First-principles data

orthorhombic AsCaPSrZn (Cmc21) / DFT-r2SCAN / r.m.s. amplitude of vibration of strontium parallel to the a axis at 298 K 0.097 Å / RMS atomic displacement (Sr, b axis, 298 K) 0.094 Å / r.m.s. amplitude of thermal vibration of Sr along the c-axis at T = 298 K 0.128 Å / r.m.s. amplitude of vibration of calcium parallel to the a axis at 298 K 0.092 Å / RMS atomic displacement (Ca, b axis, 298 K) 0.103 Å / r.m.s. amplitude of thermal vibration of Ca along the c-axis at T = 298 K 0.085 Å
trigonal AlBaHSi (P3m1) / DFT-r2SCAN / E_f -0.55 eV/atom
GaHfSbO6 (P42nm) / DFT-r2SCAN / average longitudinal optical (LO) phonon energy 75 meV
rhombohedral F6PdTi (R-3) / r2SCAN and HSE06 / maximum polar-mode LO frequency ωLO 720 1/cm
MgSc2HfS6 (R3), electrons / HSE06+SOC / maximum power factor per unit relaxation time (PF/τ) at 300 K 19 ×10¹⁰ W/(m K² s) / maximum power factor per unit relaxation time (PF/τ) at 600 K 41 ×10¹⁰ W/(m K² s) / maximum power factor per unit relaxation time (PF/τ) at 900 K 54 ×10¹⁰ W/(m K² s)
monoclinic KNdO3Pd (C2/m) / DFT-r2SCAN / highest phonon frequency ω_max 725 1/cm / ωLO,max at Γ 725 1/cm / mean vibrational frequency 268 1/cm / Debye characteristic temperature from the first moment of the phonon spectrum 513 K / largest phonon band gap 48 1/cm / vibrational energy at 0 K 49.8 meV/atom
YBO3 (P-1) / DFT-r2SCAN / F_vib(50 K) 95 meV/atom / F_vib(100 K) 94 meV/atom / F_vib(200 K) 87 meV/atom / F_vib(298 K) 73 meV/atom / F_vib(600 K) 1 meV/atom / F_vib(1000 K) -145 meV/atom
Na2ZnPt2O6 (C2/m), at 600 K / DFT-r2SCAN / v_median of heat carriers along the axis of largest κ 2.7 km s⁻¹ / median relaxation time of heat-carrying phonons along the highest-κ direction 3.4 ps
orthorhombic F2O4RbSSb (Pna21) / DFT-r2SCAN / frequency of the strongest IR mode 920 1/cm / IIR of the strongest band 1321 km/mol / sum of infrared (IR) band intensities 5413 km/mol / maximum polar-mode LO frequency ωLO 1252 1/cm
orthorhombic Se5V (Cmcm), absolute temperature 600 K / r2SCAN+rVV10 (remark: metallic, and in good metals electrons carry most of the heat; the lattice part leaves out scattering by electrons, so may be too high) / κ_lat 2.2 W/(m·K) / kL (no isotope scattering) 2.2 W/(m·K) / phonon thermal conductivity κph in grains of size 100 nm 1.9 W/(m·K) / thermal diffusivity α (lattice only) 1.3 mm²/s / ρc_v 1.71 MJ/(m³ K) / mode-heat-capacity-weighted average anharmonic linewidth as a percentage of frequency 4.1
orthorhombic AlO4Ta (Pnc2), absolute temperature 300 K / DFT-r2SCAN / frequency below which phonons contribute 50% of κL 72 1/cm / frequency below which phonons contribute 90% of κL 262 1/cm
monoclinic BaNa2O6Si2 (P21), holes / r2SCAN+SOC / Seebeck coefficient S at T = 600 K and doping concentration 1e+18 cm⁻³ 780 μV K⁻¹ / Seebeck coefficient S at T = 600 K and doping concentration 1e+19 cm⁻³ 582 μV K⁻¹ / Seebeck coefficient S at T = 600 K and doping concentration 1e+20 cm⁻³ 383 μV K⁻¹ / Seebeck coefficient S at T = 600 K and doping concentration 1e+21 cm⁻³ 190 μV K⁻¹
monoclinic B2BaF8 (C2/m) / DFT-r2SCAN / average linear thermal expansion coefficient at 300 K 25.0 ×10⁻⁶ K⁻¹ / thermodynamic Gruneisen parameter (300 K) 1.24 / (∂P/∂T)_V at 300 K 2.8 MPa/K / volumetric expansion from zero-point vibrations relative to the static lattice 1.01 % of volume / equilibrium volume at 300 K 12.95 Å3/atom / theoretical density at a temperature of 300 K 3.63 g/cm³ [experimental value: volume = 12.61 Å³/atom (200 K, diffraction)]
Fe3(PO4)2·8H2O (C2/m) / r2SCAN+U+rVV10 / E_f -1.47 eV/atom
orthorhombic Ca4N2Te (Cmcm) / DFT-r2SCAN (remark: has imaginary modes; without LO-TO splitting) / highest-frequency Γ mode without LO–TO splitting 504 1/cm
Ti3Pt4Sb4 (I-42m), holes / HSE06+SOC / Seebeck coefficient S at T = 600 K and doping concentration 1e+18 cm⁻³ 727 μV K⁻¹ / Seebeck coefficient S at T = 600 K and doping concentration 1e+19 cm⁻³ 529 μV K⁻¹ / Seebeck coefficient S at T = 600 K and doping concentration 1e+20 cm⁻³ 333 μV K⁻¹ / Seebeck coefficient S at T = 600 K and doping concentration 1e+21 cm⁻³ 154 μV K⁻¹